Simulation summary

We ran HSEsol on Sr16CdZn7P16 in #1 and found that its atomic volume is 24.8 Å3/atom. When Sm8Pd7Sb17 in I-4m2 (no spin) is calculated with r2SCAN, the formation energy is -0.87 eV atom⁻¹. We ran HSEsol on BaCu2Te2 in #62 and found that its magnetization M is 0.00 μ_B/atom. When neutral Vac_O in MgVSi2O6 in #15 is calculated with r2SCAN+U, the ΔM_tot per vacancy is 0.00 μ_B. When Fe4Al3 in #166 (treated as non-magnetic) is calculated with r2SCAN, the density is 6.41 g cm⁻³, the cohesive energy per atom is 4.14 eV atom⁻¹ and the Fermi-level density of states is 0.629 per eV per atom. When Ba2LaO3 in #71 is calculated with r2SCAN, the atomic volume is 19.6 Å3/atom. When ZrCoSn in #189 is calculated with r2SCAN, the atomic volume is 17.6 Å3/atom. Experimentally, it has a volume of 17.48 Å³/atom (diffraction). When a (10-11) slab of Sc3SbTe2 in #166 is calculated with r2SCAN+rVV10, the E_surf is 1.03 J/m². We ran r2SCAN on BaSrLuBiO6 in P21 and found that its atomic volume is 15.0 Å3/atom. We ran r2SCAN+rVV10 on a (100) slab of LiSn4Se5 in #87 and found that its WF is 4.54 eV. We ran HSE06 on Bi3AsSe3 in P21/m and found that its theoretical minimum direct band gap is 0.85 eV and its theoretical Eg^SOC is 0.26 eV. When BaBi4O9 in #13 is calculated with r2SCAN, the density is 8.34 g cm⁻³, the energy relative to competing phases is 72 meV/atom and the cohesive energy per atom is 3.98 eV atom⁻¹. We ran r2SCAN on Dy4NiRh3 in Pmmm and found that its bulk modulus B0 is 113 GPa. When a (011) slab of HfTaRe in #74 is calculated with r2SCAN, the E_surf is 3.08 J/m². When Mn4Co3 in #139 is calculated with r2SCAN, the net transport spin polarization along the majority-spin direction is 0.00 %, the smallest principal value of the plasma frequency tensor is 1.27 eV, the intraband plasma frequency maximised over crystal directions is 2.29 eV, the resistivity–mean free path product is 29.5 10⁻¹⁶ Ω m², the (ρλ)_min (best transport axis) is 22.2 10⁻¹⁶ Ω m² and the ρ0λ along the worst transport axis is 84.6 10⁻¹⁶ Ω m². When GeSb4Se8 in #216 is calculated with r2SCAN+rVV10, the magnetization M is 0.00 μ_B/atom. When Mg2CdZn2S5 in Cm is calculated with r2SCAN+rVV10, the atomic volume is 21.6 Å3/atom. When Cd24Be7PdSe32 in #215 is calculated with r2SCAN+rVV10, the atomic volume is 25.4 Å3/atom. We ran HSE06 on LiBiSi2O6 in #15 and found that its theoretical minimum direct band gap is 4.91 eV. We ran r2SCAN on a (201) slab of Bi12CoIn3O28 in #5 (treated as non-magnetic) (remark: perhaps lowered by a distortion) and found that its E_surf is 0.75 J/m². We ran RPA, on RPBE's structures on the (001) surface of Y4Sn2C in I4/mmm (sites: 1) and found that its hydrogen adsorption energy in the random phase approximation is 0.43 eV, its ΔE_ads of CO at the RPA level is -0.44 eV and its RPA adsorption energy of H relative to that of CO is 0.86 eV. We ran r2SCAN on H_i in Mg2InSbN4 in #31 (remark: may include the filling of a band) and found that its Eb of one added H atom is -1.30 eV. When Mg8FeAl15O32 in R-3m is calculated with r2SCAN (remark: the magnetic order is undecided), the maximum local magnetic moment is 3.95 μ_B, the μ0M is 0.11 T and the magnetic energy difference ΔE = E_other − EFM (lowest-energy other order) is 0.0 meV per magnetic atom. When a (100) slab of Ag16MgZn7Si8Se32 in #82 is calculated with r2SCAN, the E_surf is 0.74 J/m².